Computed values

According to CAM-B3LYP, W3MoS7Te (space group P3m1) (remark: doubtful: the step to a band edge, which was taken from another method's bands, may not hold here) has a computed largest eigenvalue gap in the neighborhood of the Fermi level of 3.592 eV and a computed E_gap (HOMO-LUMO) of 3.592 eV. According to hybrid DFT (HSE06), a neutral H interstitial in SnTiF6 (space group C2/c) (48-atom cell) has a computed largest eigenvalue gap in the neighborhood of the Fermi level of 2.958 eV, a computed E_gap (HOMO-LUMO) of 0.135 eV, a net spin magnetisation per cell of 1 Bohr magnetons and a largest on-site spin moment of 0.392 Bohr magnetons. According to DFT (PBEsol), a neutral gallium vacancy (V_Ga) (site 6 of 6) in ordered Ga₀.₇₅Al₀.₂₅As (space group R3m) (supercell size: 48 atoms, reference: pure elements) (remark: doubtful) has a defect formation enthalpy ΔH_f of 3.26 eV. According to hybrid DFT (HSE06), Mn₂ZrWO₈ (space group Cmmm) (remark: not the ground state) has a largest on-site spin moment of 3.529 Bohr magnetons. In experiments on undoped MgSiAs2 (I-42d), the optical gap is 1.83 eV (at an unstated temperature). At the HSE06+SOC level, chlorine at the arsenic position (Cl_As) in chalcopyrite magnesium silicon arsenide (3.12% Cl doping) (remark: doubtful: the cell's symmetry or starting geometry may have kept it from a lower structure) shows a computed largest eigenvalue gap in the neighborhood of the Fermi level of 0.878 eV, a computed E_gap (HOMO-LUMO) of 0.878 eV, a net spin magnetisation per cell of 1.997 Bohr magnetons and a largest on-site spin moment of 0.235 Bohr magnetons. According to DFT (r2SCAN), the MoIr₃Al₂ (110) surface (space group P4/mmm) (8.1-Å-thick slab) has an average nearest-neighbor distance of 2.538 angstrom, a film thickness measured between the outermost atomic centers of 6.526 angstrom and a minimum interatomic distance of 2.456 angstrom. According to WC, the ST12 germanium (100) surface (H-terminated 14.8 Å slab) (remark: doubtful: it includes the strain energy of another functional's geometry) has a surface energy referenced to the bulk and molecular H₂ of 0.459 J m-2. According to HSE03, the PtNi₂Cu₃ (010) surface (space group Cm) (7.8-Å-thick slab) (remark: doubtful: it includes the strain energy of another functional's geometry) has a surface formation energy of 1.02 J m-2. At the MS0 level, the MgTl₂Cl₄ (110) surface (space group C2/m) (10.8-Å-thick slab) (remark: doubtful: it includes the strain energy of another functional's geometry) shows a surface formation energy of 0.15 J m-2. At the DFT (r2SCAN) level, Pd substituting for Rh in LaRhSb2 (space group C2/m) (1 in 8) (remark: doubtful: the cells may differ in a second way, such as a distortion that only some of them made, so their differences needn't come from the stated change) shows an electronic DOS in a window of about ±0.4 eV centered on the Fermi energy of 0.589 states/eV per atom. At the DFT (r2SCAN) level, Cr3Rh4 (space group I4/mmm) shows a computed E_g of 0.00 eV. At the r2SCAN+SOC level, the Au₈Ag (110) surface (space group I4/mmm) (18.3-Å-thick slab) (remark: doubtful) shows an electronic DOS in a window of about ±0.2 eV centered on the Fermi energy of 0.251 states/eV per atom. At the PET-OMat-S (machine-learned potential) level, a neutral Sc vacancy (8-fold site) in Sc3HfCo4 (space group Pmmm) (32-atom cell, from the pure elements) shows a defect formation enthalpy ΔH_f of 3.06 eV. According to DFT (r2SCAN), a film with its surfaces parallel to the (110) planes of TaCuZn₂ (around 8 angstroms thick, outermost copper swapped out for cobalt) has a work function of 4.27 eV. According to hybrid DFT (HSE06), a film with its surfaces parallel to the (001) planes of ordered Mg₂In₂.₅Ga₀.₅ (thickness t ≈ 14 Å (ordered-cell indices), Pb substitution at the outermost In sites) has an electronic DOS in a window of about ±0.2 eV centered on the Fermi energy of 0.375 states/eV per atom. At the PET-OMAD-S (machine-learned potential) level, La substituting for Y in YFe2Ga2C (space group P4/mmm) (1 in 4) shows an energy of substitution of 0.62 eV. According to DFT (PBEsol), RhAsTe (space group P2₁/c) (remark: without LO-TO splitting) has a top zone-centre optical mode of 263 1/cm. At the r2SCAN+SOC level, the Ag₂Cu₃ (0001) surface (space group R-3m) (10.7-Å-thick slab) shows a work function of 4.44 eV. According to DFT (r2SCAN), K₂TiF₅ (space group Immm) has a largest on-site spin moment of 0.780 Bohr magnetons, an electronic DOS in a window of about ±0.2 eV centered on the Fermi energy of 0.314 states/eV per atom and a spin polarization P close to the Fermi level of 100 %. At the DFT (PBEsol) level, Lu₈CNO₆ (space group Fm-3m) shows a V/N of 12.8 Å³ per atom. According to DFT (PBEsol), NiCu4Al2 (space group R3m) (remark: without LO-TO splitting) has a top zone-centre optical mode of 349 1/cm. At the DFT (PBEsol) level, a film with its surfaces parallel to the (10-10) planes of Mg₃Y₂Au₄ (thickness ≈ 8 Å, indices referred to the ordered cell) shows a computed E_g of 0.00 eV. At the DFT (PBEsol) level, the ordered Ba₀.₇₅Ca₀.₂₅ (110) surface (space group P4/mmm) (16.9-Å-thick slab) shows a surface formation energy of 0.39 J m-2. According to hybrid DFT (HSE06), the KNa₂VO₄ (100) surface (space group I-42m) (5.7-Å-thick slab) has an average nearest-neighbor distance of 1.945 angstrom, a film thickness measured between the outermost atomic centers of 4.454 angstrom and a minimum interatomic distance of 1.676 angstrom.